Benchmark for C3H7NO2S (P21/c)

Volume: calculated: r2SCAN+rVV10 9.58 Å³/atom | lab: 9.97 Å³/atom (298 K, diffraction)